DFT results

* ordered In0.5Ga0.25Al0.25P in R3m, at 1 GPa: DFT-PBEsol volume 22.5 Å³/atom
* Ni3AgCu2Ge2 in Pmm2: PET-OMat-S (machine-learned potential) volume 12.9 Å³/atom
* Cs2ThF6 in P-62m: DFT (LDA) volume 17.9 Å³/atom
* B2 ZrCu: DFT-r2SCAN volume 17.2 Å³/atom
* Ti2RuFeO6 in R3, at 4.5 GPa: PET-OMAD-S (machine-learned potential) volume 9.4 Å³/atom
* TiRuO3 in R3c: DFT-PBE volume 10.4 Å³/atom
* ordered Si0.5Ge0.5 in Pmma, -3% biaxial strain in the (010) plane: GFN1-xTB (tight binding) volume 22.3 Å³/atom
* NaLi2F3 in Immm, at 4.5 GPa: DFT-PBE volume 9.4 Å³/atom
* ZrCl3 in P63/mcm, +0.75% uniaxial strain along [1-100]: PBE+D3(BJ) volume 26.2 Å³/atom; vs experimental value: unstrained ZrCl3 (C2/m): volume 40.84 Å³/atom (diffraction)
* InBN2 in C2/m: rev-vdW-DF2 volume 11.2 Å³/atom
* ordered Sn0.375Ge0.375Si0.25 in Pmm2, +1% uniaxial strain along [010]: PBE+D3(BJ) volume 27.0 Å³/atom
* MgS2 in R-3m: WC volume 20.8 Å³/atom
* ordered Sc0.375Ga0.25Al0.375N in Cm: DFT-PBE volume 10.0 Å³/atom
* InGaAlSb3 in P3m1: DFT-PBEsol volume 30.8 Å³/atom
* ordered In0.25Ga0.25Al0.5P in Cm: PET-MAD-S 1.6 (machine-learned potential) volume 21.6 Å³/atom
* Sb in R-3: DFT-r2SCAN volume 31.9 Å³/atom; vs experimental value: Sb (R-3m): volume 30.21 Å³/atom (299 K, diffraction)
* In2FeAlO6 in C2/m: SevenNet-0 (machine-learned potential) volume 11.5 Å³/atom
* RbCu4Te3 in P4/mmm: DFT-PBEsol volume 23.0 Å³/atom
* ordered Sc0.625Al0.375N in C2/m: DFT-PBEsol volume 10.2 Å³/atom
* α-LiAlO2, -0.75% biaxial strain in the (0001) plane: DFT-PBEsol volume 7.9 Å³/atom; vs experimental value: unstrained LiAlO2 (P41212): volume 10.43 Å³/atom (345 K, diffraction)
* CdSnP2 in R3m, -0.8% uniaxial strain along [1-100]: DFT-PBEsol volume 25.3 Å³/atom
* GeSi3C3Sn in P3m1, +2% biaxial strain in the (0001) plane: rev-vdW-DF2 volume 14.8 Å³/atom
* Cs2HgO2 in I4/mmm: DFT-PBE volume 30.2 Å³/atom; vs experimental value: volume 27.46 Å³/atom (diffraction)
* Rh3Si2 in P-3m1, +2% biaxial strain in the (0001) plane: DFT-r2SCAN volume 14.0 Å³/atom
* KTaS3 in R3m, at 8 GPa: PET-OMAD-S (machine-learned potential) (remark: doubtful) volume 20.5 Å³/atom
* CuAu-ordered CuInSe2, +3% uniaxial strain along [001]: DFT-PBE volume 25.6 Å³/atom; vs experimental value: unstrained CuInSe2 (I-42d): volume 24.24 Å³/atom (diffraction)
* kesterite Cu2ZnSnSe4 in I-4, -0.75% uniaxial strain along [001]: DFT-PBE volume 23.9 Å³/atom; vs experimental value: unstrained Cu2ZnSnSe4 (I-42m): volume 22.93 Å³/atom (diffraction)
* VW2CN2 in P3m1: PET-MAD-S 1.6 (machine-learned potential) volume 9.8 Å³/atom
* GaAl2As3 in P3m1, +1.6% uniaxial strain along [1-100]: DFT (LDA) volume 22.5 Å³/atom
* alumotantite (AlTaO4), +2% uniaxial strain along [010]: DFT-PBEsol volume 10.1 Å³/atom; vs experimental value: unstrained AlTaO4 (Pbcn): volume 10.06 Å³/atom (diffraction)
* Na2SrSnO4 in P-6m2, -0.8% uniaxial strain along [0001]: PET-MAD-S 1.6+D3(BJ) (machine-learned potential) volume 15.5 Å³/atom
* ordered Ge0.75Si0.25 in P3m1, +2.4% uniaxial strain along [11-20]: DFT-PBEsol volume 22.5 Å³/atom